LAK predicts that orthorhombic PbCdSn₂Se₄ in Pmmm, #47 has a heat of formation of -0.5 eV atom⁻¹.
DFT (PBEsol) gives Si2CGe in Pmm2 (-2.25% uniaxial strain along [010]) (remark: doubtful) a total EPC strength λ of 0.272 and an electronic mean free path ℓ at 300 K of 10.92 nm.
optB88-vdW gives rhombohedral Hf₂GaZn₃ in R3̄m, #166 a heat of formation of -0.3 eV atom⁻¹.
rVV10 predicts that molybdenum(VI) oxide-II in P2₁/m, #11 (+1.5% (001) biaxial strain) has a lowest ω_opt(Γ) (< 0 if imaginary) of 94.31 cm-1.
DFT (PBEsol) gives orthorhombic Ta₂MoO₈ in Cmm2, #35 (remark: without LO-TO splitting) a top zone-centre optical mode of 952 cm-1.
rSCAN gives cubic Hf₃Au in Pm3̄n, #223 (remark: doubtful: it includes the strain energy of another functional's geometry) a heat of formation of -0.3 eV atom⁻¹.
HSE06+D3 predicts that orthorhombic sulfur in C222₁, #20 (-1.5% (001) biaxial strain) has a longest S–neighbour distance in the first coordination sphere of 2.003 Å and an εzz (z normal to the (001) plane) of 0.476 %.
r²SCAN+D3(BJ) predicts that tetragonal Li₂InGaSe₄ in I4̄, #82 has an electron effective mass of 0.26 mₑ.
r2SCAN meta-GGA gives tetragonal W₄Cu in I4/mmm, #139 a volume of 15 Å³ per atom.
HSE06 hybrid DFT gives rhombohedral ordered Mg₀.₂₅Cd₀.₇₅Ge₂ in R3̄m, #166 a calculated band-gap energy of 0.0 eV.
MACE-MPA-0 (machine-learned potential) gives tetragonal MgZn₂S₃ in I4̄m2, #119 a volume of 21 Å³ per atom.
MACE-MPA-0 (machine-learned potential) gives Sr2PtCu in R3m a heat of formation of -0.5 eV atom⁻¹.
DFT (PBEsol) predicts that tetragonal LaPdMnGe₂ in I4̄m2, #119 ((110) in-plane biaxial strain of +2%, no out-of-plane cell relaxation) has a DOS within ~0.2 eV of EF of 0.500 states/eV per atom, a spin polarization ratio near the Fermi energy of -0.70 %, a maximum local spin moment of 3.470 μB, a strain-induced change in total energy of 10.71 meV per atom and a mean in-plane stress σ∥ (positive = tensile) of 4.367 GPa.
rev-vdW-DF2 predicts that CaAuAg in Imma (on the lattice of CaRhAg) has a DOS within ~0.2 eV of EF of 0.573 states/eV per atom.
MS-PBEl predicts that tetragonal TiIrAgAl₆ in P4mm, #99 has a volume of 18 Å³ per atom.
optB88-vdW predicts that cubic Hf₂RuAu in Fm3̄m, #225 has a lowest ω_opt(Γ) (< 0 if imaginary) of 63.80 cm-1.
vdW-DF-C09 predicts that BI3 in P63/m (at 6 GPa) (remark: without LO-TO splitting) has a top zone-centre optical mode of 704 cm-1.
SevenNet-0 (machine-learned potential) gives tetragonal Mn₃PtC in P4̄m2, #115 (remark: doubtful) a Debye temperature derived from elastic moduli of 324.9 K.
G0W0+BSE gives chalcopyrite beryllium silicon nitride a real part of the complex refractive index at 589 nm with excitonic effects of 2.084.
HSE06 hybrid DFT predicts that rhombohedral Cd₃ZnSTe₃ in R3m, #160 (+3% (112̄0) biaxial strain) has an a-axis lattice constant of 4.519 Å, a c of 45.03 Å, a volumetric mass density of 5.254 g/cc, a mean nearest-neighbour (NN) spacing of 2.697 Å, a d_min(S–first shell) of 2.582 Å and a longest S–neighbour distance in the first coordination sphere of 2.734 Å.
HSE06 hybrid DFT predicts that LiAgIn2SeS3 in P1 has a volume of 25 Å³ per atom.
PBEsol+D3 gives orthorhombic ordered GaP₀.₈Sb₀.₂ in Imm2, #44 (+0.5% (100) biaxial strain) a volume of 22 Å³ per atom.
LDA (VWN) predicts that tetragonal IrPdGe₄ in P4/mmm, #123 (in the unit cell of IrNiGe₄) has a DOS within ~0.2 eV of EF of 0.249 states/eV per atom.
r2SCAN meta-GGA gives rhombohedral YOH in R3̄m, #166 a volumetric mass density of 4.641 g/cc, a mean nearest-neighbour (NN) spacing of 2.262 Å, an a-axis lattice constant of 3.762 Å, a c of 18.55 Å and an Y-site bond length averaged over the 8 nearest neighbours of 2.317 Å.
M06-HF gives tetragonal In₂AlN₃ in I4̄m2, #119 a calculated Eg (direct) of 7.813 eV.
PET-OMAD-S+D3(BJ) (machine-learned potential) gives cubic Cu₃AuI₄ in P4̄3m, #215 a polycrystalline shear wave velocity of 1.224 km s⁻¹ and a Debye temperature derived from elastic moduli of 138.1 K.
PET-MAD-S 1.6 (machine-learned potential) gives TiMoSi in Ima2 an arithmetic mean of the Voigt and Reuss shear moduli of 115.2 GPa, a VRH-averaged elastic modulus E of 281.1 GPa, a Γ-point frequency of the computational cell's topmost phonon branch of 426.6 cm-1, an energy of mixing ΔE_mix (reference states: Ti₂Si and Mo₂Si, both in space group I4/mcm) of -74.18 meV per atom, a Poisson's ratio (Voigt–Reuss–Hill average) of 0.220 and a polycrystalline P-wave velocity of 7.053 km s⁻¹.
r2SCAN meta-GGA predicts that alpha-gallium(III) oxide in R3̄c, #167 (under uniaxial strain of +3% in the [11̄00] direction) (remark: without LO-TO splitting) has a top zone-centre optical mode of 696 cm-1. Experiment gives Ga2O3 (corundum, R-3c) a highest zone-centre phonon of 686.7 cm⁻¹ (film, Raman scattering).
r2SCAN meta-GGA predicts that Ca4Bi6O13 in Amm2 (at 5 GPa) has a lowest ω_opt(Γ) (< 0 if imaginary) of 53.88 cm-1.
DFT (PBEsol) predicts that orthorhombic Mo₂IrNi in Pmmm, #47 has a volume of 14 Å³ per atom.
DFT (PBEsol) gives ZrPt2Cu in I4/mmm a ρ(300 K) of 10 uOhm cm.
HSE06 hybrid DFT gives tetragonal TiSi₃C₄ in P4̄m2, #115 an a-axis lattice constant of 3.123 Å, a c of 8.963 Å, a volumetric mass density of 3.423 g/cc and a mean nearest-neighbour (NN) spacing of 1.904 Å.